First-principles data

HSE06@PBE run on PbSnF4 [C222_1, no. 20], ε_biax = -2% in the (010) plane finished: computed lowest direct bandgap = 4.057 eV; vs experimental value: unstrained PbSnF4 (fluorite, Fm-3m): band gap = 3.5 eV (quenched to room temperature)
PBE run on Hf3S5Te, freestanding sheet, in-plane εxx = εyy = +6% finished: lowest zone-center optical phonon frequency (negative if imaginary) = 51.00 cm-1
MACE-MPA-0 (machine-learned potential) run on Hf2CrCN2 [I4/mmm] (remark: not the ground state) finished: ΔHf = -1.20 eV per atom
PBEsol run on Fe2CoPd3Ni2 [Amm2] finished: N(E) within ~0.2 eV of EF = 0.695 states/eV per atom, spin polarization near EF = -57.92 %, maximum local spin moment = 2.982 Bohr magnetons
PBEsol run on CrTa [Cmmm, no. 65], using the GaTa cell parameters finished: N(E) within ~0.2 eV of EF = 1.099 states/eV per atom, mean Fermi velocity ⟨vF⟩ = 4.096 10⁵ m/s, maximum local spin moment = 0.000 Bohr magnetons
MACE-MPA-0+D3(BJ) (machine-learned potential) run on SnS2 [Fd-3m, no. 227] finished: atomic volume = 22.7 A^3/atom
PBE run on BaMnSb2 [I4/mmm] (remark: not the ground state) finished: atomic volume = 30.9 A^3/atom; vs experimental value: volume = 31.22 Å³/atom (diffraction)
HSE06@PBE run on In2AlSb3 [P3m1] finished: computed band gap = 0.73 eV